Q: What does r2SCAN give for Ag1 Nb2 (I4/mmm, tetragonal)?
A: The mean density of states in a window of roughly ±0.2 eV centred on E_F is 0.658 states/eV per atom, the directionally averaged bare plasma frequency is 5.977 eV, the unscreened plasma energy in the basal plane is 6.402 eV, the intraband plasma frequency ω_p (E ∥ c) is 5.021 eV, the directionally averaged resistivity–mean free path product is 9.091 10⁻¹⁶ Ω m² and the bulk resistivity × MFP, basal plane is 7.698 10⁻¹⁶ Ω m².

Q: What does PBEsol give for As3 B6 P1 Sb2 (P1, triclinic)?
A: The electron effective mass is 0.29 m_0.

Q: What does SevenNet-0 (machine-learned potential) give for In1 Zn3 Zr4 (P4/mmm, tetragonal)?
A: The elastic stiffness c44 is 41.09 GPa, the Poisson's ratio from the Hill-averaged bulk and shear moduli is 0.397, the longitudinal wave velocity of the polycrystalline aggregate is 4.021 km s⁻¹, the aggregate shear-wave velocity V_S is 1.665 km s⁻¹ and the θ_D from elastic constants is 207.9 K.

Task: estimate the r2SCAN+SOC result for Ge1 W7 (Pm3̄, cubic) (in the V₇Ge lattice).
Answer: mean density of states in a window of roughly ±0.2 eV centred on E_F 0.458 states/eV per atom

Task: estimate the PET-OMat-S (machine-learned potential) result for Hf2TaWSi2 (P-4m2).
Answer: volume 17.5 Å3/atom

Task: estimate the CAM-B3LYP result for anatase-type zirconium oxide (+2.4% (110) biaxial strain, out-of-plane dimension fixed).
Answer: calculated minimum direct band gap 8.824 eV
In the lab, unstrained ZrO2 (monoclinic, P21/c) shows a smallest direct gap of 5.3 eV (electron energy loss spectroscopy).

Task: estimate the PBEsol result for ordered Ge₀.₈Sn₀.₂S₀.₂Se₀.₈ (R3m, rhombohedral) (uniaxial strain ε = +1.5% along [11̄00]).
Answer: frequency of the lowest Γ-point optical mode (negative values denote imaginary frequencies) 41.29 cm⁻¹

Task: estimate the PET-MAD-S 1.6 (machine-learned potential) result for ordered In₀.₅Ga₀.₅Sb (Pmc2₁, orthorhombic).
Answer: compression modulus 45 GPa

Task: estimate the PBEsol result for Rb2ZnF6 (Fm-3m) (remark: doubtful: a missing or small moment may come from starting with too little spin, or none).
Answer: mean density of states in a window of roughly ±0.2 eV centred on E_F 1.084 states/eV per atom

Q: What does MS-PBEl give for Ag2 Cu1 In1 (Imm2, orthorhombic) (remark: doubtful: it includes the strain energy of another functional's geometry)?
A: The ΔH_f is 0.00 eV/atom.

Q: What does PBEsol give for Na₂HgCl₄ (sodium tetrachloromercurate(II)) (Cmmm, orthorhombic)?
A: The modulus of rigidity (Hill average) is 9.14 GPa, the VRH-averaged elastic modulus E is 23.23 GPa, the highest zone-center phonon frequency of the computed cell is 205.6 cm⁻¹, the Poisson's ratio from the Hill-averaged bulk and shear moduli is 0.271, the longitudinal wave velocity of the polycrystalline aggregate is 2.822 km s⁻¹ and the aggregate shear-wave velocity V_S is 1.581 km s⁻¹.

Q: What does r2SCAN give for ScBiAs2O8 (Pnc2)?
A: The static k value is 28.5.

Task: estimate the MACE-MPA-0 (machine-learned potential) result for Mo3 N4 Ti1 (P3̄m1, trigonal) (remark: without LO-TO splitting).
Answer: ω_max(Γ) 589 cm⁻¹

Task: estimate the PBEsol result for CaMgSi (calcium magnesium silicide) (P6₃mc, hexagonal).
Answer: mean density of states in a window of roughly ±0.2 eV centred on E_F 0.107 states/eV per atom, modulus of rigidity (Hill average) 39.54 GPa, VRH-averaged elastic modulus E 93.28 GPa, elastic stiffness c11 114.9 GPa, elastic stiffness c12 37.35 GPa and elastic stiffness c13 23.53 GPa

Q: What does PET-OMat-S (machine-learned potential) give for Cu4 Pd1 Zr1 (F4̄3m, cubic)?
A: The compression modulus is 139 GPa.

Task: estimate the HSE06 result for Ga1 Ir1 Mg1 (I4mm, tetragonal) (+2% (001) biaxial strain, out-of-plane dimension fixed).
Answer: frequency of the lowest Γ-point optical mode (negative values denote imaginary frequencies) 157.0 cm⁻¹

Q: What does PBEsol give for Au1 Pd3 (I4/mmm, tetragonal) (in the AuCu₃ lattice)?
A: The ab-plane electron-phonon resistivity at 300 K is 4.509 uOhm cm, the c-axis ρ_e-ph at 300 K is 6.284 uOhm cm, the λ is 0.175 and the electron MFP at 300 K is 19.23 nm.

Q: What does GFN1-xTB (tight binding) give for InP (indium(III) phosphide) (uniaxial ε_[110] = +2.4%, ε_⊥ = 0)?
A: The strain energy per atom is 4.970 meV atom⁻¹ and the applied uniaxial stress (σ > 0 for tension) is 2.460 GPa.

Task: estimate the r2SCAN result for BaAg2GeSSe3 (P1) (remark: without LO-TO splitting).
Answer: ω_max(Γ) 369 cm⁻¹

Task: estimate the r2SCAN+D3(BJ) result for O6 Sc1 Y3 (R3̄, rhombohedral).
Answer: ΔH_f -3.93 eV/atom

Task: estimate the PBEsol result for Al1 Ga5 P4 Sb2 (Pmm2, orthorhombic) ((001) biaxial strain, ε = +1.5%) (remark: without LO-TO splitting).
Answer: ω_max(Γ) 399 cm⁻¹

Task: estimate the r2SCAN result for N2 Ta1 W1 (P3m1, trigonal) (in the WMoN₂ lattice).
Answer: bulk resistivity × MFP, basal plane 9.076 10⁻¹⁶ Ω m² and product of resistivity and electron mean free path along the c direction 13.12 10⁻¹⁶ Ω m²

Task: estimate the SOGGA11 result for LiGaTe2 (P3m1) (remark: doubtful).
Answer: mean density of states in a window of roughly ±0.2 eV centred on E_F 0.282 states/eV per atom

Task: estimate the PBEsol+DMFT result for Al2 As1 O8 V1 (F4̄3m, cubic).
Answer: calculated band-gap energy 4.06 eV